DFT results

InRhZnZr (F-43m)
functional: SevenNet-l3i5 (machine-learned potential)
mean atomic volume: 17.6 A^3/atom

AsO8PZn3 (P1)
functional: PBEsol+U
mean atomic volume: 11.7 A^3/atom

CoAl (P213)
functional: r2SCAN+rVV10
mean atomic volume: 11.7 A^3/atom

FeMnSi2Y (I-4m2)
functional: PET-OMat-S (machine-learned potential)
mean atomic volume: 15.3 A^3/atom

Al3B3N3PSb2 (P31m)
functional: GGA-PBEsol
mean atomic volume: 13.3 A^3/atom

Al3Nb2Rh (P63/mmc)
functional: r2SCAN+SOC
mean atomic volume: 15.4 A^3/atom

S3Sn2 (R-3)
functional: rev-vdW-DF2
mean atomic volume: 25.0 A^3/atom
measured: S3Sn2 (Pnma): volume = 23.28 Å³/atom (diffraction)

CoGe4Pt (R-3m)
functional: PET-OMat-S (machine-learned potential)
mean atomic volume: 16.8 A^3/atom

As2BaGe (I-42d)
functional: MACE-MPA-0 (machine-learned potential)
mean atomic volume: 28.9 A^3/atom

Al2Ge2Tb (P-3m1)
functional: GGA-PBEsol
mean atomic volume: 20.4 A^3/atom
measured: volume = 20.72 Å³/atom (diffraction)

GeMo3Nb3Pb (R3)
functional: r²SCAN
mean atomic volume: 17.0 A^3/atom

IrGaGe2 (Cmcm)
functional: r2SCAN+SOC
mean atomic volume: 16.5 A^3/atom

L12 Cu3Zn
functional: GGA-PBEsol
mean atomic volume: 11.8 A^3/atom

Ag2BiO3 (Pc)
functional: GGA-PBEsol
mean atomic volume: 15.0 A^3/atom
measured: volume = 14.99 Å³/atom (diffraction)

Ta2Ag (P-1)
functional: EAM (force field)
remark: doubtful: it relaxed to a cell whose proportions differ from the given one's by over 8%
mean atomic volume: 18.3 A^3/atom

Fe2GaMnNi4 (Amm2)
functional: GGA-PBEsol
mean atomic volume: 11.2 A^3/atom